Q: What does PBE give for rocksalt HfN (under 4.5 GPa pressure)?
A: The DOS within ~0.2 eV of E_F is 0.307 states/eV per atom, the average electron speed at the Fermi level is 10.82 10⁵ m/s, the ħω_p (directional average) is 9.219 eV and the direction-averaged ρλ is 6.568 10⁻¹⁶ Ω m².
In experiments on HfN (Fm-3m), the plasma energy is 7.3 eV (film, 295 K, Drude-Lorentz fit to published optical spectra).

Q: What does TPSS give for trigonal Ga₂AlN₂Sb (space group P3m1)?
A: The mean atomic volume is 16.0 Å3/atom.

Q: What does PBE give for trigonal ordered Ge₀.₈₇₅Sn₀.₁₂₅ (space group P3m1) (-3% isotropic strain within the (0001) plane)?
A: The unit-cell edge length a is 4.030 Å, the unit-cell parameter c is 13.79 Å, the volumetric mass density is 5.369 g cm⁻³, the average nearest-neighbor distance is 2.486 Å, the minimum distance from Sn to its nearest neighbors is 2.573 Å and the maximum first-shell bond length around tin is 2.684 Å.

Q: What does GLLB-SC give for tetragonal BaCaTi₂O₆ (space group P4/mmm) (+4.5% (110) biaxial strain, out-of-plane dimension fixed)?
A: The electron effective mass m* is 0.84 m_e.